At the DFT-r2SCAN level, rock-salt MgS in Fm-3m shows a volume of 18 Å^3/atom. Experiment gives MgS (Fm-3m) a volume of 17.61 Å³/atom (diffraction).
At the r2SCAN+U level, Ti$_{2}$VO$_{5}$(310) surface in C2/c, monoclinic shows a surface energy per unit area of 1.3 J m-2.